Computed values

| compound | space group | system | method | remark | result | measured |
|---|---|---|---|---|---|---|
| PdSn2 | #58 | - | r2SCAN meta-GGA | - | formation energy -0.3 eV/atom | PdSn2 (I41/acd): formation enthalpy -150 kJ/mol, or -0.518 eV per atom (at 300 K, by direct drop calorimetry) |
| La2TeSeS | P2/m | - | HSE06+D3(BJ) | doubtful | hole mass (harmonic mean over directions) 1.010 m_e | - |
| WPtRu | #129 | - | HISS+SOC | - | density of states within about 0.2 eV of the Fermi level 0.434 states/eV per atom | - |
| double perovskite Ba2ScTaO6 | - | - | HSE06+BSE | - | binding energy of the lowest direct exciton 0.601 eV; refractive index at 589 nm with excitons 2.200 | - |
| SbAlF6 | #148 | on the lattice of IrAlF6 | PET-OMat-S (machine-learned potential) | - | lowest optical phonon at the zone centre (negative if imaginary) 119.5 cm⁻¹ | - |
| TaRhCo | #194 | +3% biaxial strain in the (0001) plane | rSCAN | - | volume 14 Å³/atom | - |
| L12 MnNi3 | Pm-3m | +2% uniaxial strain along [110] | PET-OMat-S (machine-learned potential) | - | lowest optical phonon at the zone centre (negative if imaginary) 198.1 cm⁻¹ | - |
| K2LiAs | #160 | - | revPBE0 | - | calculated smallest direct gap 1.518 eV | - |